Calculated properties

Q: What does DFT-PBE give for NiRu3Si8 in R-3m?
A: The average volume per atom is 14.9 A^3/atom.

Task: estimate the MACE-MPA-0 (machine-learned potential) result for ordered In0.5Ga0.5S0.5Te0.5 in Pm (biaxially strained by +1.6% in the (001) plane).
Answer: average volume per atom 31.5 A^3/atom

Task: estimate the optB88-vdW result for WSSe in P-6m2.
Answer: average volume per atom 19.9 A^3/atom

Task: estimate the PET-MAD-S 1.6 (machine-learned potential) result for ordered Zr0.5Ti0.5Si2 in C2/m (biaxially strained by +1% in the (010) plane).
Answer: average volume per atom 15.7 A^3/atom

Task: estimate the DFT-PBE result for Ag4Mn2LaTm in Cmcm.
Answer: average volume per atom 22.0 A^3/atom

Task: estimate the DFT-PBEsol result for WB4 (tungsten tetraboride) in Immm (biaxially strained by -1.5% in the (001) plane).
Answer: average volume per atom 8.2 A^3/atom
Experimentally, unstrained WB4 (P63/mmc) has a volume of 7.42 Å³/atom (diffraction).

Task: estimate the DFT-PBEsol result for In6AsSb5 in P3m1 (biaxially strained by +2% in the (0001) plane).
Answer: average volume per atom 34.5 A^3/atom

Q: What does DFT (r2SCAN) give for VZrN2 in R-3m (external pressure of 8 GPa)?
A: The average volume per atom is 10.1 A^3/atom.